antifluorite Li2Se, (001)-plane biaxial strain: +0.5% by DFT-PBEsol => incompressibility 34 GPa
rock-salt BaO (Fm-3m) by DFT-PBE => incompressibility 71 GPa; vs experiment: bulk modulus 66.2 GPa (6-coordinated)
Pb2TeSe (P4/mmm) by DFT-PBE => incompressibility 42 GPa
AgAl (I41/amd) by PET-OMAD-S (machine-learned potential) => incompressibility 99 GPa
rhombohedral B4C3 (R-3m) by DFT-PBEsol => incompressibility 299 GPa
hexagonal LiI (P63mc) by DFT-PBEsol => incompressibility 16 GPa; vs experiment: LiI (NaCl structure, Fm-3m): bulk modulus 17.1 GPa (298 K, adiabatic)
rhombohedral Mg2TiSnO6 (R3) by DFT-PBEsol => incompressibility 160 GPa
zinc-blende BP (F-43m), (001)-plane biaxial strain: -3% by DFT-PBEsol => incompressibility 201 GPa; vs experiment: unstrained BP (zinc blende, F-43m): bulk modulus 173 GPa (elastic measurements)
tetragonal ZrSiTe (P4/nmm) by DFT-PBEsol => incompressibility 74 GPa; vs experiment: bulk modulus 40.9 GPa (single crystal, high-pressure single-crystal X-ray diffraction)
Mg8Sn3Ge (Pm-3m) by DFT-PBEsol => incompressibility 46 GPa
tetragonal Nb2Zr2CN (P4mm) by DFT-PBEsol => incompressibility 195 GPa
fcc Ir (Fm-3m), at 8 GPa by DFT-PBEsol => incompressibility 430 GPa; vs experiment: Ir (fcc, Fm-3m) at ambient pressure: bulk modulus 370 GPa
zinc-blende ZnS (F-43m), +0.8% biaxial strain in the (001) plane by DFT-PBEsol => incompressibility 78 GPa; vs experiment: unstrained ZnS (zincblende, F-43m): bulk modulus 77 GPa (low-temperature limit)
cubic LiMgPdCd (F-43m) by DFT-PBE => incompressibility 66 GPa
AlB2-type HfB2 (P6/mmm) by DFT-PBEsol => incompressibility 266 GPa; vs experiment: bulk modulus 222 GPa
ilmenite-type NaNbO3 (R-3) by DFT-PBEsol => incompressibility 83 GPa; vs experiment: NaNbO3 (Pbcm): bulk modulus 157.5 GPa (298 K)